Simulation summary

Crystal; Space group; System; Method; Remark; Result; measured
Na2UTeO7; Ama2; -; DFT (r2SCAN); signs depend on the cell's orientation; "piezoelectric constant e15 -0.24 C/m2; piezoelectric constant e24 -0.08 C/m2; piezoelectric constant e31 -0.39 C/m2; piezoelectric constant e32 -0.34 C/m2; piezoelectric constant e33 -0.45 C/m2"; -
ordered SrTe0.2Se0.8; I4/m, No. 87; -; r²SCAN+rVV10; -; "NN Sr–Se separation 3.08 Å; NN Sr–Te separation 3.17 Å"; -
pyrophanite (TiMnO3); -; absolute temperature 600 K; r²SCAN+U; -; "percentage ratio of third-order to harmonic forces under classical thermal sampling 21; four-phonon scattering as a percentage of all scattering of heat-carrying phonons 12; wave-like tunneling share of κ_L in percent 18"; -
hexagonal Gd2O2S; P-3m1; -; DFT (r2SCAN); -; "NN Gd–O separation 2.30 Å; NN Gd–S separation 2.91 Å"; -
BeB2C2; Pmmn; at 300 K; DFT (r2SCAN); -; "median phonon group velocity (heat-carrying modes, minimum-κ direction) 5.5 km s⁻¹; median τ of heat-carrying phonons along the direction of lowest κ 21 ps"; -
ZrMgN2; R-3m, No. 166; hole carriers; r²SCAN + SOC; -; "(S²σ/τ)_max at T = 300 K 20 ×10¹⁰ W/(m K² s); (S²σ/τ)_max at T = 600 K 50 ×10¹⁰ W/(m K² s); (S²σ/τ)_max at T = 900 K 87 ×10¹⁰ W/(m K² s)"; -
InAgSiSe4; I-4, No. 82; -; r²SCAN+rVV10; -; "root-mean-square displacement of Ag along one axis at 0 K 0.052 Å; root-mean-square displacement of In along one axis at 0 K 0.043 Å; root-mean-square displacement of Si along one axis at 0 K 0.049 Å; root-mean-square displacement of Se along one axis at 0 K 0.045 Å"; -
AlNb5P2; I4/mcm, No. 140; -; DFT (r2SCAN); -; "T_c (μ* = 0.10) 2.9 K; T_c (μ* = 0.16) 0.85 K"; -
berlinite (AlPO4); P3121, No. 152; electron carriers; r²SCAN + SOC; -; "(S²σ/τ)_max at T = 300 K 2.9 ×10¹⁰ W/(m K² s); (S²σ/τ)_max at T = 600 K 8.4 ×10¹⁰ W/(m K² s); (S²σ/τ)_max at T = 900 K 15 ×10¹⁰ W/(m K² s)"; -
Sr3CrB3O9; R-3, No. 148; absolute temperature 300 K; r²SCAN+U; -; "lattice thermal conductivity κ_L in the a direction 2.8 W m-1 K-1; phonon thermal conductivity along b 2.8 W m-1 K-1; lattice thermal conductivity along [001] 3.9 W m-1 K-1"; -
Nb2Ba5O10; Cmc21, No. 36; -; DFT (r2SCAN); signs depend on the cell's orientation; "SHG coefficient d32 -1.72 pm/V; SHG coefficient d31 1.52 pm/V; SHG coefficient d33 0.24 pm/V"; -
SnCr3N; P-4m2, No. 115; -; DFT (r2SCAN); -; "vibrational free energy at 50 K 43 meV/atom; vibrational free energy at 100 K 41 meV/atom; vibrational free energy at 200 K 25 meV/atom; vibrational free energy at 298 K 1 meV/atom; vibrational free energy at 600 K -116 meV/atom; vibrational free energy at 1000 K -328 meV/atom"; -
VPbO3; P4mm, No. 99; -; r²SCAN+U; -; atomic volume 13.7 A^3/atom; volume 13.53 Å³/atom (300 K, diffraction)
SrSiO3; Pna21, No. 33; absolute temperature 600 K; DFT (r2SCAN); -; "median phonon group velocity (heat-carrying modes, minimum-κ direction) 2.1 km s⁻¹; median τ of heat-carrying phonons along the direction of lowest κ 3.6 ps"; -
Sc2BaF8; C2/m, No. 12; electron carriers; HSE06 + SOC; The electrons are so heavy that they may hop rather than move in bands, which the calculation assumes; "Seebeck coefficient at 300 K and a carrier concentration of 1e+18 cm⁻³ -762 μV/K; Seebeck coefficient at 300 K and a carrier concentration of 1e+19 cm⁻³ -564 μV/K; Seebeck coefficient at 300 K and a carrier concentration of 1e+20 cm⁻³ -365 μV/K; Seebeck coefficient at 300 K and a carrier concentration of 1e+21 cm⁻³ -167 μV/K"; -
AuPClF3; Pnma, No. 62; -; r²SCAN+rVV10; -; "vibrational free energy at 50 K 57 meV/atom; vibrational free energy at 100 K 52 meV/atom; vibrational free energy at 200 K 33 meV/atom; vibrational free energy at 298 K 5 meV/atom; vibrational free energy at 600 K -118 meV/atom; vibrational free energy at 1000 K -335 meV/atom"; -